With PBEsol, we obtain for RbMnSb (P4/nmm) (remark: not the ground state) a volumetric mass density of 4.773 g/cc, an average nearest-neighbor distance ⟨d$_{NN}$⟩ of 3.017 Å, a lattice parameter a of 4.634 Å, a cell parameter along the c axis of 8.494 Å and an avg. NN distance at the Sb site (4 neighbors) of 2.724 Å. In the lab, it shows a = 4.717 Å (powder, 9.9 K, neutron diffraction).